DFT results

Compound  Symmetry  System  observed  Functional  Remark  Result
H4CoO2BrCl  Cm  spins alternating (110) planes  -  LDA+U  -  magnetic moment 0.00 μ_B/atom
cubic BaZrO3  -  -  highest zone-centre phonon 516 cm⁻¹ (cubic perovskite, single crystal, infrared reflectivity with Kramers-Kronig analysis)  revPBE  without LO-TO splitting  highest Γ-point phonon frequency 461 1/cm
LaScO3  #167  -  -  DFT-LDA  -  effective mass of electrons 1.06 m0
LaBi2RuO6  #146  -  -  SCAN  doubtful: it includes the strain energy of another functional's geometry  formation energy per atom -1.66 eV per atom